r²SCAN run on Bi3SbTe3 (P2_1/m, monoclinic) finished: calculated energy gap = 0.63 eV
r²SCAN run on Mg3WNi12 (P4/mmm) finished: calculated energy gap = 0.00 eV
SCAN run on Hg2OS (I-42d, tetragonal) finished: calculated energy gap = 0.00 eV
HSE06 run on brannerite-type ZnV2O6, +2% uniaxial strain along [001], other dimensions held finished: calculated energy gap = 3.68 eV [measured: unstrained ZnV2O6 (C2/m): band gap = 2.09 eV (powder, diffuse reflectance)]
r²SCAN run on InGaP2 (P3m1, trigonal), +1.5% biaxial strain in the (0001) plane, other dimensions held finished: calculated energy gap = 0.87 eV [measured: unstrained InGaP2 (alloy, F-43m): band gap = 1.9 eV (295 K)]
optPBE-vdW run on CO2 (P4_2/mnm, tetragonal) finished: calculated energy gap = 6.40 eV
GW (G0W0@r2SCAN) run on C5FeO5 (C2/c, monoclinic) finished: calculated energy gap = 6.35 eV
HSE06 run on CdHg4Se5 (I-4, tetragonal), -4.5% biaxial strain in the (001) plane finished: calculated energy gap = 0.00 eV